Experimentally, C16H12O2 (P21/c) has a volume of 9.68 Å³/atom (296 K, diffraction). Within rVV10, C16H12O2 [P21/c] is found to have a volume of 9.6 Å³/atom.
Within EAM (force field), Fe$_2$Co$_3$Pt [P-3m1] (under uniaxial strain of -1.2% in the [0001] direction) is found to have a volume of 11.4 Å³/atom.